CaSnO₃ (Imma, no. 74) / HSE06 / calculated bandgap energy 3.9 eV [measured: CaSnO3 (Pnma): optical gap 4.44 eV (at an unstated temperature)]
Cs₂KMoBr₃F₃ (Fmm2, no. 42) / LDA / calculated bandgap energy 0.5 eV
SrLa₂Se₂F₄ (I4/mmm, no. 139) / GW (G0W0 from HSE06) / calculated bandgap energy 3.1 eV
BaNaMg₂In₂ (P-3m1, no. 164), at the lattice parameters of BaCaMg₂In₂ / HSE06 / calculated bandgap energy 0.0 eV